Computed values

hybrid DFT (HSE06) run on SrZnO₂ (strontium zinc oxide) [R-3m, #166], pressurized to 12 GPa finished: calculated band gap = 4.15 eV [observed: SrZnO2 (Pnma): band gap = 3.95 eV (nanostructure, optical absorption edge)]
DFT (r2SCAN) run on NaInZrSe₃ [P2₁/m, #11], keeping the AgInZrSe₃ lattice finished: mean distance to the nearest neighbour = 2.700 Å, mean distance from the Na site to its 8 nearest neighbours = 2.929 Å